Computed values

Crystal	Space group	Method	Remark	Energy of formation [eV/atom]	experiment
Na3Li5CrO6	P63cm	PBE+U	-	-1.95	-
RuNiAl4	R-3m	LDA	doubtful: it includes the strain energy of another functional's geometry	-0.38	-
SiC	P63/mmc	PBE	doubtful: it includes the strain energy of another functional's geometry	0.51	SiC (phase not stated): formation enthalpy -65.3 kJ/mol (298 K)
W3GePb5	Fmm2	PBEsol	doubtful: it includes the strain energy of another functional's geometry	0.82	-
WAl5	P6_322	LDA	doubtful: it includes the strain energy of another functional's geometry	-0.17	-
ordered AlP0.25As0.75	Amm2	LDA	-	-0.52	-
ordered W0.25Mo0.75S2	P-6m2	rVV10+SOC	doubtful: it includes the strain energy of another functional's geometry	-0.94	-
ZnPt2In3	R3m	PET-OMat-S (machine-learned potential)	-	-0.45	-
V2PtNiSi2	R3m	PET-OMat-S (machine-learned potential)	-	-0.40	-
RuRhAgAl	F-43m	SevenNet-0 (machine-learned potential)	-	-0.07	-
Ba2SnPbO6	P4/mmm	PBE	-	-1.93	-
WSO6	P4mm	PBE	-	-1.25	-
CdSnO2	P4mm	PBEsol+D3	-	-1.09	-
ordered In0.625Ga0.375Se0.625S0.375	Pm	SevenNet-0+D3(BJ) (machine-learned potential)	-	-0.56	-
Ti3Nb2Mn7	P-3m1	PBE	-	-0.18	-
sodium metatantalate	R3c	MS2	doubtful: it includes the strain energy of another functional's geometry	-2.64	NaTaO3 (orthorhombic perovskite, Pnma): formation enthalpy -1378 kJ/mol (powder, 298 K, oxide melt solution calorimetry with thermochemical cycle)